Simulation summary

NiW$_{3}$B$_{4}$ (nickel tungsten boride) in Cm, +5.4% shear strain between [100] and [010]; HSE06; lowest Γ-point phonon frequency excluding acoustic modes (imaginary reported as negative): 96.32 cm⁻¹
rutile SnO$_{2}$ in P4$_{2}$/mnm; r2SCAN; lowest Γ-point phonon frequency excluding acoustic modes (imaginary reported as negative): 118.4 cm⁻¹
intermetallic MgZrPdGa in F$\bar{4}$3m; PBEsol; lowest Γ-point phonon frequency excluding acoustic modes (imaginary reported as negative): 98.89 cm⁻¹; λ$_{e}$-ph: 0.522; electron mean free path at room temperature: 4.660 nm
ordered Ga$_{0.5}$Al$_{0.5}$N in Cm; r2SCAN; lowest Γ-point phonon frequency excluding acoustic modes (imaginary reported as negative): 159.4 cm⁻¹; direction-averaged optical dielectric constant: 4.759; mean long-wavelength refractive index: 2.182; vs expt.: Ga0.5Al0.5N (alloy, P63mc): electronic permittivity 4.4 (film, in the basal plane, infrared ellipsometry)
Ni$_{5}$SiAs in P4/mmm, -0.5% uniaxial strain along [001]; HSE06; lowest Γ-point phonon frequency excluding acoustic modes (imaginary reported as negative): 142.8 cm⁻¹
PbTa$_{2}$O$_{6}$ (lead tantalum oxide) in C2/m; HSE06; lowest Γ-point phonon frequency excluding acoustic modes (imaginary reported as negative): 38.26 cm⁻¹
K$_{2}$WO$_{4}$ (potassium tungsten oxide) in I$\bar{4}$2m; PBEsol; lowest Γ-point phonon frequency excluding acoustic modes (imaginary reported as negative): 70.36 cm⁻¹; direction-averaged optical dielectric constant: 2.108; mean long-wavelength refractive index: 1.452; extraordinary minus ordinary refractive index: 0.007
intermetallic SrAg$_{5}$ in F$\bar{4}$3m, at 1.5 GPa; PET-OMat-S (machine-learned potential); lowest Γ-point phonon frequency excluding acoustic modes (imaginary reported as negative): 50.37 cm⁻¹
Pd4PtAg4 in I4/mmm, +1% uniaxial strain along [001]; PET-OMat-S (machine-learned potential); lowest Γ-point phonon frequency excluding acoustic modes (imaginary reported as negative): 94.30 cm⁻¹
Ba$_{2}$SrRuSe$_{6}$ (barium strontium ruthenium selenide) in I4/m; SevenNet-l3i5 (machine-learned potential); lowest Γ-point phonon frequency excluding acoustic modes (imaginary reported as negative): 16.24 cm⁻¹
ordered Cd$_{0.6}$Hg$_{0.4}$Se in R3m, +1% biaxial strain in the (10-10) plane; r2SCAN; lowest Γ-point phonon frequency excluding acoustic modes (imaginary reported as negative): 17.33 cm⁻¹
intermetallic BaSrPdGa in R3m, at 2 GPa; PBEsol; lowest Γ-point phonon frequency excluding acoustic modes (imaginary reported as negative): 60.24 cm⁻¹
ordered Cd$_{0.25}$Hg$_{0.25}$Zn$_{0.5}$S in Amm2; PBEsol; lowest Γ-point phonon frequency excluding acoustic modes (imaginary reported as negative): 30.16 cm⁻¹
CaMg$_{5}$P$_{4}$ (calcium magnesium phosphide) in P$\bar{3}$m1, +1.6% biaxial strain in the (0001) plane; SevenNet-l3i5+D3(BJ) (machine-learned potential); lowest Γ-point phonon frequency excluding acoustic modes (imaginary reported as negative): 84.56 cm⁻¹
K$_{2}$MgGeTe$_{4}$ in I$\bar{4}$2m; PBEsol; lowest Γ-point phonon frequency excluding acoustic modes (imaginary reported as negative): 47.30 cm⁻¹
VRhSb (vanadium rhodium antimonide) in F$\bar{4}$3m, at 2.5 GPa; LDA; lowest Γ-point phonon frequency excluding acoustic modes (imaginary reported as negative): 211.7 cm⁻¹